First-principles data

DFT-LDA predicts that α-Zr [P63/mmc] has a D(E) averaged from about 0.4 eV below to about 0.4 eV above EF of 1.146 states/eV per atom.

DFT-LDA predicts that a neutral Se vacancy defect in clausthalite (PbSe) (supercell of 32 atoms, under selenium-rich conditions) (remark: doubtful: it includes the strain energy of another functional's geometry) has an E_form of 2.5 eV.

GGA-PBEsol predicts that the (010) surface of magnesium cadmium zinc oxide MgCdZn2O4 [Amm2, orthorhombic] (11.8 Å thick film) has a mean nearest-neighbour (NN) spacing of 1.942 angstrom, a slab thickness between the outermost nuclei of 10.70 angstrom and a shortest interatomic distance d_min of 1.880 angstrom.

GGA-PBE predicts that the (0001) surface of gallium aluminum oxide GaAlO3 [R-3, rhombohedral] (8.9 Å thick film) has a γ_surf of 0.9 J m⁻².

GGA-PBEsol gives a Mo substitutional on Ta in tantalum niobium oxide TaNbO5 [Pmc2_1, orthorhombic] (on 1 of 4 sublattice sites) a substitution energy E_sub of 3.6 eV.

GGA-PBEsol predicts that the (111) surface of bcc Fe (9.8 Å thick film) has a net magnetization of 2.4 Bohr magnetons per atom.

GGA-PBEsol gives Te [Pm-3m] a volume of 31 Å³/atom. In the lab, Te (P3121) shows a volume of 34.00 Å³/atom (diffraction).

RPBE gives the scandium aluminum gallium nitride Sc3Al2GaN6 [C2/m, monoclinic] (remark: doubtful: it includes the strain energy of another functional's geometry) an energy of mixing ΔE_mix (reference states: ScAlN2 and ScGaN2, both in space group P4/mmm) of -0.005 meV atom⁻¹.

rigid-ion Morse (force field) gives ordered Mg0.75Zn0.25O [C2/m, monoclinic] a volume of 9 Å³/atom.

LAK predicts that the (111) surface of cuprite-type Ag2O (11.1 Å thick film) has an E_vac − E_CBM of 4.6 eV.

PET-OMAD-S (machine-learned potential) gives a sheet of SiSe2 a formation energy of -0.4 eV atom⁻¹.

r2SCAN meta-GGA predicts that a neutral Ni vacancy defect in Ni-Cu-Al compound Ni4CuAl5 [P4/m, tetragonal] (30 atoms per supercell, pure elements as reference) has an E_form of 1.1 eV.

PET-OMat-S (machine-learned potential) predicts that the Co-Al-Fe compound Co4Al3Fe [Im-3m, cubic] has a Voigt–Reuss–Hill shear modulus of 100.5 GPa, a Young's modulus E in the Hill approximation of 253.3 GPa, a frequency of the highest optical mode at Γ in the computed cell of 389.4 cm⁻¹ and an energy of mixing ΔE_mix (reference states: CoFe and CoAl, both in space group Pm-3m) of 8.123 meV atom⁻¹.

SevenNet-0 (machine-learned potential) gives ordered Cd0.5Zn0.5O [P-4m2, tetragonal] an incompressibility of 113 GPa.

r2SCAN meta-GGA predicts that the (10-10) surface of 2H-SiC (H-terminated 16.0 Å slab) has an E_surf with the bulk solid and H2 molecules as reference states of 0.016 J m⁻².

GGA-PBE gives the (100) surface of NaZnSb [P4/nmm] (8.9 Å film) a mean nearest-neighbour (NN) spacing of 2.847 angstrom, a slab thickness between the outermost nuclei of 6.876 angstrom and a shortest interatomic distance d_min of 2.629 angstrom.

r2SCAN meta-GGA gives the (100) surface of yttrium nickel silicide YNi2Si2 [I4/mmm, tetragonal] (7.9 Å thick film) a D(E) averaged from about 0.2 eV below to about 0.2 eV above EF of 0.628 states/eV per atom.

HSE06 hybrid DFT predicts that the (110) surface of Ca1 Cl1 P1 Sr1 [P4/mmm, tetragonal] (12.1 Å thick film) has an E_vac − E_VBM of 3.8 eV.

GGA-PBE predicts that gamma-TiCu [P4/nmm, tetragonal] has a D(E) averaged from about 0.4 eV below to about 0.4 eV above EF of 0.622 states/eV per atom.

PET-MAD-S 1.6 (machine-learned potential) predicts that the (001) surface of In [Fm-3m] (21.1 Å film) has a γ_surf of 0.4 J m⁻². Experimentally, In (phase not stated) has a mean surface energy of 0.674 J/m² (high temperature, printed temperature unit doubtful).

r2SCAN meta-GGA gives the (11-20) surface of Hg1 Mg3 S2 Se2 [P3m1, trigonal] (8.3 Å thick film) an E_vac − E_CBM of 3.8 eV.

GGA-PBEsol gives TiTaGe2Si2 [F222] a lattice parameter a of 4.883 angstrom, a length of lattice vector b of 8.420 angstrom, a cell parameter along the c axis of 8.687 angstrom, a D_calc of 8.002 g/cm3, a mean nearest-neighbour (NN) spacing of 2.574 angstrom and a shortest interatomic distance d_min of 2.559 angstrom.

GGA-PBE predicts that the (11-20) surface of Al2 C1 S1 [R3m, rhombohedral] (8.7 Å thick film) has a calculated direct gap Eg,dir of 0.844 eV.

revTPSS predicts that the (110) surface of titanium tin sulfide TiSnS4 [Imma, orthorhombic] (7.5 Å thick film) (remark: doubtful: it includes the strain energy of another functional's geometry) has a γ_surf of 0.3 J m⁻².

r2SCAN meta-GGA gives costibite CoSbS a D(E) averaged from about 0.4 eV below to about 0.4 eV above EF of 0.146 states/eV per atom.

GGA-PBEsol predicts that the (001) surface of HfTiO4 [P21] (10.2 Å film) has a γ_surf of 2.8 J m⁻².

PBE+D3(BJ) gives Al3 Ga1 In4 S4 Se4 [Pm, monoclinic] an average nearest-neighbor distance around Ga (CN = 4) of 2.488 angstrom and an average nearest-neighbor distance around Al (CN = 4) of 2.470 angstrom.

GGA-PBEsol predicts that marcasite-type RuAs2 [Pnnm] has a volume of 17 Å³/atom. In the lab, RuAs2 (Pnnm) shows a volume of 16.61 Å³/atom (diffraction).

PET-OMAD-S (machine-learned potential) gives an In substitutional on Zn in kesterite-type Cu2ZnSiSe4 (on 1 of 4 sublattice sites) a substitution energy E_sub of 0.9 eV.

GGA-PBE predicts that C3 Hf3 N3 Nb2 Zr1 [Pm, monoclinic] has a volume of 12 Å³/atom.

DFT-LDA predicts that an isolated sheet of 2H epsilon-GaSe (2 ML) has an E_vac − E_VBM of 5.6 eV. In experiments on GaSe (P-6m2), the ionisation energy is 5.4 eV (ultraviolet photoemission in ultrahigh vacuum).

GGA-PBEsol gives Cu2AlInW4O16 [C2] an average nearest-neighbor distance around In (CN = 6) of 2.119 angstrom and an average nearest-neighbor distance around Al (CN = 6) of 1.947 angstrom.